First-principles data

compound, symmetry, case, observed, theory, lattice constant a [angstrom], b [angstrom], c-axis length [angstrom], volumetric mass density [g cm⁻³], ⟨dNN⟩ [angstrom], shortest Sb nearest-neighbor distance [angstrom]
SbSI, Pnma, started as Pnma, "a = 8.49, b = 4.16, c = 10.1 Å (diffraction, on the paper's own axes), density 5.33 g/cm³ (308 K, X-ray)", PBE+D3(BJ), 8.434, 4.056, 10.10, 5.394, 2.711, 2.507